Simulation summary

1. tetragonal perovskite lead(II) titanate, +0.5% biaxial strain parallel to (001): GW (G0W0@LDA) calculated minimum direct band gap 4.424 eV
2. HfZrTi4N6 [No. 12], +2.4% axial strain in the [001] direction: r²SCAN+SOC electronic DOS in a window of about ±0.4 eV centered on the Fermi energy 0.379 states/eV per atom
3. CuBr2 [P4/mmm]: r²SCAN+D4 (remark: doubtful) electronic DOS in a window of about ±0.2 eV centered on the Fermi energy 0.543 states/eV per atom
4. Ru3Cu3Al2 [No. 166]: LDA magnetic moment per atom 0.19 μB per atom
5. Ir2NiCuAl8 [No. 21]: SevenNet-0 (machine-learned potential) shear modulus (VRH average) 12.12 GPa, polycrystalline Young's modulus (Hill) 34.99 GPa, polycrystalline Poisson's ratio ν (Hill average) 0.443, vL (polycrystal) 4.278 km/s, aggregate shear-wave velocity VS 1.365 km/s, θD^el 186.1 K
6. cobalt(II) aluminate spinel, +1.2% biaxial strain parallel to (001): PBEsol ρ 4.403 g/cm3, mean NN distance 1.914 angstrom, min. O–1NN distance 1.908 angstrom, distance from oxygen to the furthest atom in its first coordination sphere 1.952 angstrom, relative change in the (001) interplanar spacing -1.356 %; vs experiment: unstrained CoAl2O4 (Fd-3m): density = 4370 kg/m³ (291 K)
7. ordered Ga0.5Al0.5Sb [No. 160], +3.38% shear, axes [1-100] and [11-20]: CHGNet 0.3.0+D3(BJ) (machine-learned potential) E(ε) − E(0) 0.531 meV per atom, shear stress 0.168 GPa
8. ordered W0.75Mo0.25S2 [No. 25], -0.5% biaxial strain parallel to (010): PET-OMat-S+D3(BJ) (machine-learned potential) V/N 17.5 Å³ per atom
9. NiCr2S4 [No. 227]: PET-OMat-S (machine-learned potential) V/N 16.4 Å³ per atom
10. Ti2Al3C4 [No. 194]: PET-MAD-S 1.6 (machine-learned potential) stiffness matrix element C44 160.3 GPa, polycrystalline Poisson's ratio ν (Hill average) 0.174, vL (polycrystal) 9.776 km/s, aggregate shear-wave velocity VS 6.139 km/s, θD^el 910.9 K
11. ordered Cd0.8Mg0.2Se [No. 119]: rSCAN V/N 28.3 Å³ per atom
12. WHfV2O8 [No. 65]: PBE (remark: doubtful: it includes the strain energy of another functional's geometry) formation energy per atom -2.46 eV atom⁻¹
13. AlBNP [P3m1], +1% biaxial strain in the (0001) plane: PBE lowest q = 0 optical phonon frequency ν_opt (minus sign if imaginary) 182.8 1/cm
14. lanthanum scandium oxide [No. 12]: PBE (remark: doubtful) directionally averaged hole effective mass (harmonic mean) 1.868 m0
15. ferroelectric LiNbO3 [R3c], -0.75% biaxial strain in the (0001) plane: PBE relative change in the (0001) interplanar spacing 0.427 %
16. LaAgSTe [No. 14]: MACE-MPA-0 (machine-learned potential) shear modulus (VRH average) 22.70 GPa, polycrystalline Young's modulus (Hill) 59.71 GPa, polycrystalline Poisson's ratio ν (Hill average) 0.315, vL (polycrystal) 3.582 km/s, aggregate shear-wave velocity VS 1.861 km/s, θD^el 210.0 K
17. Sn3SiSe8 [C2/m], on the lattice of Ti3SiSe8: PBE electronic DOS in a window of about ±0.4 eV centered on the Fermi energy 0.288 states/eV per atom
18. CsRbFe4As4 [No. 12], ISPIN = 1: PBE (remark: doubtful: it includes the strain energy of another functional's geometry) energy relative to the ferromagnetically initialized state 50.24 meV per Fe atom
19. titanium orthosilicate [No. 216]: revPBE (remark: doubtful) directionally averaged hole effective mass (harmonic mean) 1.558 m0
20. La2Y2Si3 [No. 187]: PET-OMAD-S (machine-learned potential) stiffness matrix element C44 14.54 GPa, polycrystalline Poisson's ratio ν (Hill average) 0.401, vL (polycrystal) 4.035 km/s, aggregate shear-wave velocity VS 1.639 km/s, θD^el 176.8 K
21. Ti2Nb3N5 [No. 12]: PET-MAD-S 1.6 (machine-learned potential) formation energy per atom -1.50 eV atom⁻¹
22. Al2InGa3N6 [No. 157]: PBEsol ρ 5.496 g/cm3, mean NN distance 1.931 angstrom, cell parameter a 5.569 angstrom, lattice constant c 5.198 angstrom, mean Al-site bond distance (CN = 4) 1.885 angstrom
23. Mg3SSe2 [P3m1], -1.5% uniaxial strain along [11-20], other dimensions held: PBE static dielectric constant ε0 7.0
24. cubic PbZrO3 [Pm-3m]: optB88-vdW polycrystalline Poisson's ratio ν (Hill average) 0.281, vL (polycrystal) 5.874 km/s, aggregate shear-wave velocity VS 3.243 km/s, θD^el 439.4 K
25. Hf4WC5 [R-3m], +0.5% biaxial strain in the (0001) plane: MACE-MPA-0 (machine-learned potential) V/N 12.1 Å³ per atom
26. ZrTiSi2O8 [No. 150], P321-type order, 100% pairs of dissimilar atoms: rigid-ion Morse (force field) energy relative to the P3 ordering 0.322 meV per atom
27. TiVO4 [No. 26]: PBE electronic DOS in a window of about ±0.4 eV centered on the Fermi energy 0.204 states/eV per atom, spin polarization near the Fermi level 77.40 %, largest on-site spin moment 1.120 Bohr magnetons
28. Pt4GeV [No. 187], -1.2% biaxial strain parallel to (0001): r2SCAN magnetic moment per atom 0.31 μB per atom
29. ordered AlP0.5Sb0.5 [No. 156]: PBEsol calculated Eg 0.33 eV
30. Ni3Sn2Sb2 [No. 12], +1% biaxial strain parallel to (001): PET-OMat-S (machine-learned potential) V/N 18.6 Å³ per atom
31. Sr3Mn2O8 [No. 166]: HSE06 magnetic moment per atom 0.31 μB per atom
32. iron tribromide [No. 148]: rev-vdW-DF2 (remark: not the ground state) electronic DOS in a window of about ±0.2 eV centered on the Fermi energy 0.749 states/eV per atom, spin polarization near the Fermi level -5.63 %, largest on-site spin moment 3.693 Bohr magnetons; vs experiment: ordered moment = 4.9 μB (single crystal, for Fe, 4.8 K, single-crystal neutron diffraction)